Sc$_{2}$Ge$_{2}$Te$_{5}$ in P$\bar{3}$m1, #164, uniaxial strain ε = +1.2% along [11$\bar{2}$0] / HSEsol / calculated band gap: 1.00 eV
Ga$_{5}$Al$_{3}$Sb$_{3}$As$_{5}$ in P3m1, #156 / PET-OMAD-S (machine-learned potential) (remark: without LO-TO splitting) / top zone-centre optical mode: 347 cm^-1
SrPbZrTiO$_{6}$ in F$\bar{4}$3m, #216, +3.6% (001) biaxial strain, out-of-plane dimension fixed / GGA-PBE (remark: doubtful) / harmonic average of the effective mass of holes over crystal directions: 1.745 m₀
Hf$_{3}$WO$_{8}$ in Cmmm, #65, ε$_{biax}$ = -1.5% in the (001) plane / GGA-PBE / strain energy: 6.034 meV atom⁻¹ / mean biaxial stress (tension positive): -4.874 GPa
ScInN2 in P4/mmm / r²SCAN / calculated band gap: 0.85 eV
cubic CaTiO$_{3}$ in Pm$\bar{3}$m, #221 / GGA-PBE / volume per atom: 11.7 Å³/atom; vs experiment: CaTiO3 (Pnma): volume = 11.18 Å³/atom (diffraction)
NbWCr$_{2}$N$_{2}$ in P4/nmm, #129, ε$_{biax}$ = +1.5% in the (100) plane / MACE-MPA-0 (machine-learned potential) / volume per atom: 11.2 Å³/atom
klockmannite CuSe, P63/mmc starting geometry / PBEsol+D3(BJ) / density of states within about 0.4 eV of the Fermi energy: 0.334 states/eV per atom
La2Ru3Fe3Si4 in P2/m, -1% uniaxial strain along [010] / GGA-PBE / total magnetic moment per atom: 0.35 Bohr magnetons per atom
Sc$_{2}$AlN$_{3}$ in P$\bar{3}$m1, #164 / GGA-PBE / calculated lowest direct bandgap: 1.873 eV
AgCrF$_{4}$ in P2/c, #13 / PBE+U / total magnetic moment per atom: 0.50 Bohr magnetons per atom
TaNbW$_{2}$S$_{4}$Se$_{4}$ in P$\bar{6}$m2, #187, ε$_{biax}$ = -0.8% in the (0001) plane / PBE+D3(BJ) / lowest zone-centre optic mode frequency (negative when imaginary): 15.89 cm^-1
PbCuOF in P4/nmm, #129 / SevenNet-0 (machine-learned potential) (remark: without LO-TO splitting) / top zone-centre optical mode: 274 cm^-1
Ba$_{2}$BiTaO$_{6}$ in R$\bar{3}$, #148, ε$_{biax}$ = -1% in the (0001) plane / PET-MAD-S 1.6 (machine-learned potential) / strain energy: 2.319 meV atom⁻¹ / mean biaxial stress (tension positive): -2.335 GPa
In$_{4}$P$_{2}$AsSb in P$\bar{4}$m2, #115, at 8 gigapascals / MACE-MPA-0 (machine-learned potential) / volume per atom: 26.4 Å³/atom
HfTa2ZrSi4 in Pmm2 / GGA-PBE / volume per atom: 17.1 Å³/atom
wurtzite AlSb, ε$_{biax}$ = -1.5% in the (10$\bar{1}$0) plane / GGA-PBEsol / cell length c: 7.052 angstrom / calculated density: 4.296 g/cc / average nearest-neighbor distance: 2.649 angstrom / shortest Sb nearest-neighbour distance: 2.649 angstrom / maximum first-shell bond length around antimony: 2.662 angstrom / relative change in the (10$\bar{1}$0) interplanar spacing: 1.056 %; vs experiment: unstrained AlSb (F-43m): density = 4.26 g/cm³ (300 K)
SnSTe in P6$_{3}$mc, #186 / optB88-vdW / volume per atom: 29.0 Å³/atom
Sn$_{3}$GeSi$_{2}$N$_{8}$ in Pm, #6, ε$_{biax}$ = +1.5% in the (100) plane / GGA-PBE / electron effective mass m*: 0.22 m₀
Cd6Se5Te in Cm, +0.8% biaxial strain in the (100) plane / DFT-LDA / calculated lowest direct bandgap: 0.265 eV
CaCu5-type ThIr$_{5}$ / r²SCAN / a: 5.297 angstrom / cell length c: 4.349 angstrom / calculated density: 18.75 g/cc / average nearest-neighbor distance: 2.720 angstrom; vs experiment: a = 5.332, c = 4.268 Å (diffraction)
AsSbSTe$_{2}$, nanosheet, in-plane ε$_{xx}$ = ε$_{yy}$ = +1.5% / GGA-PBEsol / strain energy: 3.561 meV atom⁻¹ / mean in-plane stress (σ$_{xx}$ + σ$_{yy}$)/2 (negative in compression): 1.356 N/m
W2NiCuAl4 in P4/mmm, -0.8% biaxial strain in the (001) plane / GGA-PBEsol / a: 3.776 angstrom / cell length c: 7.726 angstrom / calculated density: 9.013 g/cc / average nearest-neighbor distance: 2.670 angstrom / shortest Ni nearest-neighbour distance: 2.670 angstrom / maximum first-shell bond length around nickel: 2.682 angstrom
Ni$_{2}$Ge in P6$_{3}$/mmc, #194, at 1.5 gigapascals / r²SCAN / density of states within about 0.2 eV of the Fermi energy: 0.582 states/eV per atom